{"compound": "Cu2 Zn3", "space_group": "R-3m, No. 166", "method": "PBEsol", "volume [Å³ per atom]": 12.6}
{"compound": "SrPb5Se6", "space_group": "C2/m", "method": "PBEsol", "remark": "doubtful", "hole mass (harmonic mean over directions) [m_e]": 0.323}
{"compound": "AuCu4In", "space_group": "F-43m", "method": "BEEF-vdW", "energy of formation [eV per atom]": -0.02}
{"compound": "O1 Zn1", "space_group": "P6_3mc, No. 186", "system": "+0.5% biaxial strain parallel to (11-20)", "method": "PET-MAD-S 1.6 (machine-learned potential)", "volume [Å³ per atom]": 11.8}
{"compound": "YCu2Al3", "space_group": "P6/mmm", "method": "AM05", "energy of formation [eV per atom]": -0.42}
{"compound": "Bi1 Ir1 Ti1", "space_group": "F-43m, No. 216", "method": "LDA", "remark": "without LO-TO splitting", "top optical phonon [cm⁻¹]": 205}
{"compound": "Ta2CdCl6", "space_group": "C2/m", "method": "LDA", "remark": "doubtful: it includes the strain energy of another functional's geometry", "energy of formation [eV per atom]": -1.18}
{"compound": "Ag4 I5 Li1", "space_group": "R-3m, No. 166", "method": "r2SCAN", "volume [Å³ per atom]": 28.5}
{"compound": "Ge1 Ni1 Ti1", "space_group": "Pnma, No. 62", "system": "+2% strain along the [010] axis, no transverse cell relaxation", "method": "r2SCAN", "remark": "without LO-TO splitting", "top optical phonon [cm⁻¹]": 299}
{"compound": "NaLaS2", "space_group": "R-3m", "method": "RPA@r2SCAN", "energy of formation [eV per atom]": -2.15}
{"compound": "B1 In3 N7 Sc3", "space_group": "R3m, No. 160", "method": "PBEsol", "mean electron mass [electron masses]": 0.36}
{"compound": "Mg6CdZnS8", "space_group": "P4/mmm", "method": "r2SCAN+D4", "mean electron mass [electron masses]": 0.20}
{"compound": "Co1 Hf1 Ni1 Zr1", "space_group": "Amm2, No. 38", "system": "+1% biaxial strain parallel to (001)", "method": "HSE06", "density of states within about 0.2 eV of the Fermi level [states/eV per atom]": 0.641, "mean Fermi velocity [10⁵ m/s]": 3.481, "energy relative to the unstrained cell [meV/atom]": 2.128, "mean in-plane stress, positive in tension [GPa]": 1.998}
{"compound": "Mg2Zn3S4Te", "space_group": "R3m", "method": "r2SCAN", "remark": "doubtful", "lattice thermal conductivity along the c axis at 300 K [W/(m K)]": 3.458}
{"compound": "Hg2 Mg1 S6 Zn3", "space_group": "P3m1, No. 156", "method": "PBEsol", "elastic Debye temperature [K]": 248.8}
{"compound": "Ag3 Au1 Se2", "space_group": "R-3c, No. 167", "measured": "Ag3 Au1 Se2 (I4132): band gap 0.9 eV (powder, diffuse reflectance)", "method": "GW (G₀W₀@HSE06)", "theoretical smallest direct gap [eV]": 1.445}